Calculated properties

With PBEsol+U, we obtain for La2NiO4 (space group I4/mmm) (remark: without LO-TO splitting) a top zone-centre optical mode of 680 cm⁻¹.
With r2SCAN+U, we obtain for ZnNiPt2O6 (space group Cmmm) (remark: without LO-TO splitting) a top zone-centre optical mode of 745 cm⁻¹.
With r2SCAN, we obtain for NiSi (space group Pmmn) (remark: without LO-TO splitting) a top zone-centre optical mode of 420 cm⁻¹. In experiments on NiSi (Pnma), the highest zone-centre phonon is 398 cm⁻¹ (film, Raman scattering at room temperature).
Calculations on RbC2O2 (space group C2/m) with r2SCAN (remark: without LO-TO splitting) yield a top zone-centre optical mode of 1796 cm⁻¹.